DFT results

Compound & Symmetry & Case & Functional & Calculated smallest direct gap [eV] & observed \\
\hline
ordered GaSe$_{0.75}$S$_{0.25}$ & #160 & +0.8% biaxial strain in the (0001) plane & BLYP+D3(BJ) & 0.396 & - \\
ordered In$_{0.5}$Ga$_{0.5}$P & #115 & on the lattice of InAlP2 & WC & 0.884 & unstrained In0.5Ga0.5P (alloy, F-43m): band gap = 1.9 eV (295 K) \\